Compound, Symmetry, System, Functional, Remark, Result, experimental value
Al1 In1 Se3, R3m, "2D form, 1-layer slab", DFT (LDA), -, theoretical smallest direct gap 0.807 eV, -
CrPt6Au, P4/mmm, "Ga substituting for Pt (next to 4 Au and 8 Pt), 1 in 24", DFT-PBEsol, -, density of states within about 0.4 eV of the Fermi level 1.004 states/eV per atom; spin polarisation near the Fermi level 32.49 %; largest spin moment on one atom 2.202 μB, -
Ir1 Te3 Y4, Cmmm, "yttrium-site lutetium (next to 2 Ir and 4 Te), 1/16 substitution", SevenNet-0 (machine-learned potential), -, substitution energy 0.1 eV, -
bismuth oxysulphide, Pnnm, "(100) surface plane, film 7.6 angstroms in thickness", DFT (LDA), doubtful: it includes the strain energy of another functional's geometry, surface energy 0.7 J/m2, -
Ca3FeN3, Cmcm, "(001) surface, 12.4 Å film", DFT-PBEsol, -, density of states within about 0.2 eV of the Fermi level 0.399 states/eV per atom; spin polarisation near the Fermi level 8.93 %; largest spin moment on one atom 1.590 μB, -
Bi1 La3 Sn4, I4/mcm, "neutral tin antisite on the bismuth site, 32-atom supercell", DFT-PBEsol, -, density of states within about 0.4 eV of the Fermi level 0.578 states/eV per atom, -
ordered CoNiGe0.5Si1.5, Fmm2, "(110) surface plane, film 11.0 angstroms in thickness", DFT (LDA), -, net moment 0.0 μB/atom, -
I6 Mg2 V1, C2/m, -, HSE06+D3(BJ), -, net moment 0.3 μB/atom, -
Ga4 Nb2 Ti1, I4/mmm, "(101) surface plane, film 8.4 angstroms in thickness", r2SCAN+SOC, -, density of states within about 0.2 eV of the Fermi level 0.582 states/eV per atom, -
pyrite cobalt disulphide, -, -, SevenNet-0 (machine-learned potential), -, volume 14 Å³/atom, "volume = 14.16 Å³/atom (295 K, diffraction)"
Ca2 Ga6 Zn1, C2/m, "(110) surface plane, film 5.0 angstroms in thickness", HISS, -, theoretical band gap 0.0 eV, -
α-Cu3V2O8, P-1, "C substituting for O (site 2 of 4), 1 in 16", optPBE-vdW, doubtful: it includes the strain energy of another functional's geometry, substitution energy 3.8 eV, -
AISe, R-3m, "(11-20) surface plane, film 9.9 angstroms in thickness", DFT (r2SCAN), -, theoretical band gap 0.0 eV, "bulk AgInSe2 (chalcopyrite, I-42d): band gap = 1.24 eV (direct)"
Ag1 In3 Pt2 Y3, P-62m, "(10-10) surface plane, film 20.0 angstroms in thickness", hybrid DFT (HSE06), -, theoretical band gap 0.0 eV, -
Cd4 Se5 Te1 Zn2, Cm, -, DFT-PBEsol, -, energy of formation -0.5 eV/atom, -
Bi1 Ge1 Sb1 Te4, P2, "neutral tellurium interstitial, 28-atom supercell", DFT-PBEsol, -, density of states within about 0.4 eV of the Fermi level 0.428 states/eV per atom, -
ordered BaIn0.5Ga1.5O4, R-3m, -, hybrid DFT (HSE06), -, theoretical band gap 2.9 eV, -
ordered Cd0.5Hg0.5S, P3m1, "(11-20) surface plane, film 6.2 angstroms in thickness", HSE12s, doubtful: it includes the strain energy of another functional's geometry, surface energy 0.3 J/m2, -
H1 K1 Sn1, Ama2, "(100) surface plane, film 9.3 angstroms in thickness", hybrid DFT (HSE06), -, theoretical band gap 0.5 eV, -
Sb4 Te3, C2/m, "antimony-site tin (site 4 of 4), 1/24 substitution", DFT (r2SCAN), doubtful: it includes the strain energy of another functional's geometry, substitution energy -0.3 eV, -
Bi1 Sb1 Sc2, Pbcm, "(010) surface plane, film 10.8 angstroms in thickness", DFT (r2SCAN), -, surface energy 0.9 J/m2, -
Pt1 Rh2 V3, P4/mmm, -, OFR2, doubtful: it includes the strain energy of another functional's geometry, energy of formation -0.4 eV/atom, -
Bi4 Ge1 S1 Te6, P-3m1, "tellurium-site bromine (site 3 of 3), 1/18 substitution", SCAN, doubtful: it includes the strain energy of another functional's geometry, substitution energy -0.2 eV, -
Ga1 K1 Se2, C2/c, "(001) surface plane, film 10.7 angstroms in thickness", r2SCAN+rVV10, -, surface energy 0.4 J/m2, -